DFT results

tetragonal Sr₄P₂O (space group I4/mmm), on the lattice of Sr4As2O by GGA-PBE -> calculated energy band gap 1.31 eV
trigonal Se (space group P3₁21), +1.5% uniaxial strain along [0001], other dimensions held by LDA (remark: doubtful: the gap is so narrow that the bands may be crossed or inverted) -> calculated energy band gap 0.04 eV; vs measured: unstrained Se (P3121): band gap = 1.8 eV (298 K)
cubic AuCuPtSn (space group F4̄3m) by GGA-PBE -> calculated energy band gap 0.00 eV
orthorhombic HfSnO₄ (space group Pmmn) by GGA-PBEsol -> calculated energy band gap 1.93 eV
hexagonal Ti₂Ga (space group P6₃/mmc), at 5 GPa by LDA -> calculated energy band gap 0.00 eV
6H-ZnS (space group P6₃mc) by HSE06@PBE -> calculated energy band gap 3.17 eV; vs measured: band gap = 3.84 eV (6H)
trigonal ordered Mg₀.₅Cd₀.₅S₀.₅Te₀.₅ (space group P3m1), +1% biaxial strain in the (0001) plane by GGA-PBE -> calculated energy band gap 0.67 eV
LaTiNO2 (space group I212121) by GGA-PBE -> calculated energy band gap 1.27 eV
GeSe, sheet, +0.8% biaxial strain in its plane by HSE06@PBE -> calculated energy band gap 1.33 eV
cubic PtNiAuZn (space group F4̄3m) by r²SCAN -> calculated energy band gap 0.00 eV
hexagonal ordered Na₀.₅Li₀.₅S (space group P6₃/mmc), +1.5% biaxial strain in the (0001) plane by GGA-PBE -> calculated energy band gap 0.99 eV
CuAu-ordered Ga₀.₅Al₀.₅N (space group P4̄m2) by PBE0@PBE -> calculated energy band gap 4.60 eV
monoclinic VSnS₄ (space group C2/m), +1.6% uniaxial strain along [001] by LDA -> calculated energy band gap 0.00 eV
orthorhombic PbSiGe₂ (space group Pmm2), +6.75% shear strain between [100] and [001] by GGA-PBE -> calculated energy band gap 0.00 eV
monoclinic Na₂LiSb₃S₆ (space group P2/m) by r²SCAN+rVV10 -> calculated energy band gap 0.00 eV
tetragonal Mg₂Co₃O₅ (space group I4̄m2) by GGA-PBEsol -> calculated energy band gap 0.00 eV
anhydrite (CaSO4) (space group Cmcm), -0.8% uniaxial strain along [100] by HSE06@PBE -> calculated energy band gap 8.16 eV
PdBi2 (space group Pnnm) by GGA-PBE -> calculated energy band gap 0.00 eV; vs measured: PdBi2 (C2/m): band gap = 0 eV (a metal, no gap)
orthorhombic ordered GaP₀.₂₅As₀.₇₅ (space group Fmm2) by PBE0@PBE -> calculated energy band gap 2.33 eV; vs measured: GaP0.25As0.75 (alloy, F-43m): band gap = 1.72 eV (film, photoluminescence)
monoclinic ScNbNi₂ (space group Pm) by GGA-PBEsol -> calculated energy band gap 0.00 eV
monoclinic W₃GeSi₅ (space group Cm), -3% biaxial strain in the (010) plane, other dimensions held by GGA-PBE -> calculated energy band gap 0.00 eV
tetragonal Co₃Ni₂Si₁₀ (space group I4/mmm) by WC -> calculated energy band gap 0.00 eV
tetragonal SrCaGaTaO₆ (space group I4̄), +3.6% biaxial strain in the (001) plane, other dimensions held by PBE0@PBE -> calculated energy band gap 6.59 eV
NaLaZn2Cd2P4 (space group Pm), +2% uniaxial strain along [010] by HSE06@PBE -> calculated energy band gap 1.18 eV
PbO, 2D slab, +1.5% biaxial strain in its plane by r²SCAN+rVV10+SOC -> calculated energy band gap 2.96 eV
tetragonal Pt₃Ni₃GeSi₂ (space group I4̄m2), +1.5% biaxial strain in the (001) plane, other dimensions held by GGA-PBE -> calculated energy band gap 0.00 eV
Ba2ZrSnO6 (space group P4/mmm) by r²SCAN -> calculated energy band gap 3.04 eV; vs measured: BaZr0.5Sn0.5O3 (alloy, Pm-3m): band gap = 4.2 eV (UV-vis diffuse reflectance at room temperature)
tetragonal Hf₂PtNiGe₂ (space group P4̄m2), +1% biaxial strain in the (001) plane by GGA-PBEsol -> calculated energy band gap 0.33 eV
hexagonal PbZnS₂ (space group P6₃mc) by r²SCAN+rVV10 -> calculated energy band gap 1.04 eV
tetragonal ordered MgSe₀.₅S₀.₅ (space group P4/mmm) by GW (G0W0@LDA) -> calculated energy band gap 3.45 eV
monoclinic ordered LuInAl₀.₅Ga₀.₅N₃ (space group Pm) by GGA-PBE -> calculated energy band gap 1.35 eV
NaLi2H3 (space group P-3m1), -2% uniaxial strain along [11-20] by WC -> calculated energy band gap 3.54 eV